First-principles data

cadmium bromide CdBr$_2$, nanosheet | r²SCAN | ionization potential: 7.63 eV
triclinic barium strontium indium oxide BaSrIn$_4$O$_8$ in P1 | HSE06 | theoretical smallest direct gap: 2.743 eV
trigonal silver strontium oxide Ag$_2$SrO$_2$ in P$\bar{3}$m1 | BLYP | bulk modulus: 73 GPa
cubic manganese rhodium cobalt germanide MnRhCoGe in F$\bar{4}$3m | r²SCAN | elastic constant C12: 161.9 GPa | elastic constant C44: 108.5 GPa | largest spin moment on one atom: 3.610 μB | Poisson's ratio (Hill average): 0.320 | longitudinal speed of sound in a polycrystal: 5.688 km/s | transverse speed of sound in a polycrystal: 2.929 km/s
AgAlGeS4 in I-4, +1% uniaxial strain along [001] | SCAN0 | onset of strong absorption (10 per μm): 4.401 eV | reflectance at 589 nm: 16.76 % | refractive index at 589 nm: 2.386 | extinction coefficient at 589 nm: 0.000 | refractive index at 193 nm: 2.935 | extinction coefficient at 193 nm: 1.213
tetragonal barium nickel oxide Ba$_3$Ni$_2$O$_6$ in I4/mmm | HSE06 | net moment: 0.18 μB per atom
WCo4Rh4 in Cm, -1% biaxial strain in the (100) plane | GGA-PBEsol | longest distance from Rh to its first shell of neighbours: 2.675 Å | strain normal to the (100) plane: 0.646 %
2Ha-TaSe$_2$, -1% [11$\bar{2}$0] uniaxial strain | r2SCAN+D3(BJ) | lattice constant c: 12.99 Å | density: 8.478 g/cm³ | mean distance to the nearest neighbour: 2.586 Å | shortest distance from Se to its first shell of neighbours: 2.586 Å | longest distance from Se to its first shell of neighbours: 2.595 Å | mean transverse strain: 0.205 % [measured: unstrained TaSe2 (2H, P63/mmc): density 8.66 g/cm³; unstrained TaSe2 (P63/mmc): a = 3.43, c = 12.71 Å (powder X-ray diffraction)]
monoclinic intermetallic FeCoPd$_4$Ni$_5$ in Cm, (001) in-plane biaxial strain of +3%, no out-of-plane cell relaxation | HSE06 | density of states within about 0.4 eV of the Fermi level: 0.324 states/eV per atom | spin polarisation near the Fermi level: -32.63 % | largest spin moment on one atom: 3.593 μB
CsInBiH in P3m1, +2% biaxial strain in the (0001) plane | r2SCAN+rVV10 | volume: 33.4 Å³ per atom
rhombohedral intermetallic Cu$_3$In$_2$Sn$_3$ in R$\bar{3}$m | WC | volume: 20.5 Å³ per atom
trigonal CsAgGeF$_6$ in P312 | PBEsol+D3 | volume: 18.7 Å³ per atom
monoclinic potassium calcium cadmium telluride K$_2$CaCd$_2$Te$_4$ in C2/m | MACE-MPA-0+D3(BJ) (machine-learned potential) | shear modulus (Hill average): 10.79 GPa | Young's modulus (Hill average): 27.33 GPa | Poisson's ratio (Hill average): 0.267 | longitudinal speed of sound in a polycrystal: 2.688 km/s | transverse speed of sound in a polycrystal: 1.516 km/s | elastic Debye temperature: 155.7 K
Ga2TeSe in P63mc, -0.8% biaxial strain in the (0001) plane | HSE06@PBE | theoretical band gap: 1.23 eV [measured: GaTe0.5Se0.5 (alloy, monoclinic, C2/m): band gap 1.8 eV (nanostructure, photoluminescence)]
triclinic NiS$_2$O$_7$ in P$\bar{1}$ | r²SCAN (remark: doubtful: it includes the strain energy of another functional's geometry) | energy of formation: -1.39 eV per atom
MnFeCoNi in R3m | GGA-PBEsol | density of states within about 0.2 eV of the Fermi level: 1.406 states/eV per atom | mean Fermi velocity: 2.533 10⁵ m/s | spin polarisation near the Fermi level: -6.28 % | largest spin moment on one atom: 2.047 μB
orthorhombic Cl in Cmce, under 6 GPa pressure | r2SCAN+D3(BJ) | theoretical band gap: 2.55 eV
rhombohedral AgCN in R3m, -0.5% (11$\bar{2}$0) biaxial strain | GLLB-SC | theoretical band gap: 5.89 eV
GeInSbTe4 in Cm, on the lattice of GeBiSbTe4 | LDA | theoretical band gap: 0.00 eV
cubic copper germanide Cu$_3$Ge in Pm$\bar{3}$m, [001]–[110] shear strain: +2.25% | GGA-PBEsol | density of states within about 0.2 eV of the Fermi level: 0.310 states/eV per atom | mean Fermi velocity: 9.797 10⁵ m/s | energy relative to the unstrained cell: 1.430 meV/atom | shear stress: 1.609 GPa
monoclinic intermetallic Y$_3$Pd$_2$Zn$_4$ in C2/m | PET-OMAD-S (machine-learned potential) | volume: 19.0 Å³ per atom
monoclinic vanadium iron sulfide VFe$_2$S$_4$ in Cm | MACE-MPA-0 (machine-learned potential) | volume: 13.9 Å³ per atom
rhombohedral intermetallic Y$_{16}$Ni$_4$Zn$_3$Al in R3m | GGA-PBE | net moment: 0.00 μB per atom
Zn3Pb2S4Se in I-4m2 | GGA-PBEsol | energy of formation: -0.54 eV per atom
α-HgS, [1$\bar{1}$00]–[11$\bar{2}$0] shear strain: +3% | HSE06+D3 | theoretical band gap: 2.55 eV [measured: unstrained HgS (P3121): band gap 2.0 eV (red form)]
monoclinic intermetallic WCr$_{10}$ in C2/m | GGA-PBEsol | volume: 11.6 Å³ per atom
Ta2Te3 in C2/m, -0.5% uniaxial strain along [010] | rev-vdW-DF2 | volume: 26.2 Å³ per atom [measured: unstrained Ta2Te3 (C2/m): volume 25.83 Å³/atom (diffraction)]
Mg2SnCdSe4 in C2/m, -0.75% biaxial strain in the (010) plane | B3LYP | theoretical smallest direct gap: 2.540 eV
trigonal InAl$_5$P$_2$As$_4$ in P3m1, under 1 GPa pressure | GGA-PBEsol | hole mass (harmonic mean over directions): 0.269 m_e
NaTlRuF6 in F-43m | r²SCAN | volume: 15.6 Å³ per atom
orthorhombic intermetallic Ca$_2$In in Cmcm, under 1.5 GPa pressure | HSE06 (remark: doubtful) | density of states within about 0.2 eV of the Fermi level: 0.522 states/eV per atom
monoclinic intermetallic Au$_3$Ni$_4$In$_2$ in C2/m, -1% (001) biaxial strain | r²SCAN | volume: 14.7 Å³ per atom